Calculated properties

zincblende aluminum phosphide, (110)-oriented surface, 11.6 Å film by GGA-PBEsol → ionization potential (IP) 5.7 eV
HfO2 [P42/nmc], (100) surface, 9.0 Å film by r²SCAN → ionization potential (IP) 5.3 eV
hexagonal PbZnTe₂ (lead zinc telluride) [P6₃mc, No. 186], two-dimensional structure, 3 layers by r2SCAN+D3(BJ) (remark: doubtful) → ionization potential (IP) 4.8 eV
beta-gallium selenide, two-dimensional structure, 1 layer by r2SCAN+D4 → ionization potential (IP) 6.1 eV; vs measured: GaSe (P-6m2): ionisation energy 5.4 eV (ultraviolet photoemission in ultrahigh vacuum)
zincblende indium bismuthide, (110)-oriented surface, 4.7 Å film by LDA → ionization potential (IP) 4.6 eV
tetragonal HZO [I4₁/a, No. 88], (110)-oriented surface, 7.1 Å film by r²SCAN → ionization potential (IP) 6.1 eV
diamond-cubic germanium [Fd3̄m, No. 227], (111)-oriented surface, 6.6 Å film, hydrogen-capped by LDA → ionization potential (IP) 4.2 eV
NaI [Fm-3m], (001) surface, 12.8 Å film by r²SCAN → ionization potential (IP) 6.3 eV; vs measured: NaI (Fm-3m): ionisation energy 7.26 eV (photoelectric threshold)
CdMgCl₄ (cadmium magnesium chloride), two-dimensional structure by revPBE+D3 → ionization potential (IP) 8.1 eV
orthorhombic SnGeO₄ [Cmmm, No. 65], (010)-oriented surface, 6.6 Å film by PBE+D3 → ionization potential (IP) 7.7 eV
3R-MoTe2 [R3m], sheet, 4 layers by rVV10 (remark: doubtful) → ionization potential (IP) 4.9 eV; vs measured: MoTe2 (P63/mmc): ionisation energy 4.9 eV ((0001) face, photoemission)
monoclinic Sn₃Ge₅S₄Se₄ [Pm, No. 6], two-dimensional structure, 1 layer by PBE0@PBE (remark: doubtful) → ionization potential (IP) 5.4 eV
monoclinic InGaAlN₃ (indium gallium aluminum nitride) [P2₁, No. 4], (100)-oriented surface, 9.8 Å film by GGA-PBEsol → ionization potential (IP) 5.5 eV
BiSbTe3 [P2/m], sheet, 2 layers by r2SCAN+D3(BJ) → ionization potential (IP) 5.0 eV
rhombohedral InGaO₃ (indium gallium oxide) [R3̄, No. 148], (0001)-oriented surface, 18.8 Å film by GGA-PBEsol → ionization potential (IP) 6.2 eV
hexagonal cadmium selenide, (101̄0)-oriented surface, 11.2 Å film by GGA-PBEsol → ionization potential (IP) 5.7 eV; vs measured: CdSe (wurtzite, P63mc): ionisation energy 6.5 eV
orthorhombic In₄AlP₅ (indium aluminum phosphide) [Imm2, No. 44], (100)-oriented surface, 4.1 Å film by PBE+D3 → ionization potential (IP) 5.5 eV
monoclinic In₃AlGa₂P₃As₃ [Cm, No. 8], (010)-oriented surface, 12.2 Å film by PBEsol+D3 → ionization potential (IP) 5.0 eV
romarchite (tin monoxide), two-dimensional structure, 3 layers by LDA → ionization potential (IP) 4.6 eV; vs measured: SnO (P4/nmm): ionisation energy 4.65 eV (film, p-type, measured in air, photoelectron spectroscopy in air)
tetragonal In₂AlAs₃ (indium aluminum arsenide) [I4̄m2, No. 119], (100)-oriented surface, 6.3 Å film by HSEsol → ionization potential (IP) 5.5 eV
rocksalt barium sulfide, (110)-oriented surface, 11.4 Å film by PBE0@PBE → ionization potential (IP) 4.8 eV; vs measured: BaS (cubic, Fm-3m): ionisation energy 4.9 eV (298 K, photoelectric threshold)
MgHgSe2 [R3m], (11-20) surface, 8.6 Å film by GGA-PBEsol → ionization potential (IP) 5.8 eV
BiAsSeTe2 [R3m], sheet, 2 layers by GGA-PBE (remark: doubtful) → ionization potential (IP) 4.8 eV
theta-alumina, (100)-oriented surface, 17.4 Å film by PBE+D3(BJ) → ionization potential (IP) 6.8 eV
alpha-quartz SiO2 [P3121], (0001) surface, 12.7 Å film by GGA-PBEsol → ionization potential (IP) 8.4 eV; vs measured: SiO2 (amorphous): ionisation energy 9.4 eV
KAlMo2O8 [P-3m1], (10-10) surface, 4.9 Å film by r²SCAN → ionization potential (IP) 6.5 eV
α-sodium aluminate [R3̄m, No. 166], (112̄0)-oriented surface, 7.2 Å film by r²SCAN → ionization potential (IP) 5.1 eV
rhombohedral CdSnTe₃ (cadmium tin telluride) [R3m, No. 160], (112̄0)-oriented surface, 8.7 Å film by PBE+D3(BJ) → ionization potential (IP) 4.8 eV
orthorhombic InAl₂P₂As [Imm2, No. 44], (100)-oriented surface, 6.0 Å film by HSE06@PBE → ionization potential (IP) 5.8 eV
beta-Ga2O3 [C2/m], (100) surface, 6.0 Å film by GGA-PBE → ionization potential (IP) 7.0 eV
2H-copper aluminum oxide, (112̄0)-oriented surface, 4.3 Å film by GGA-PBEsol → ionization potential (IP) 4.6 eV
tetragonal Li₃Cl₂I [I4/mmm, No. 139], (100)-oriented surface, 7.8 Å film by HSE → ionization potential (IP) 5.9 eV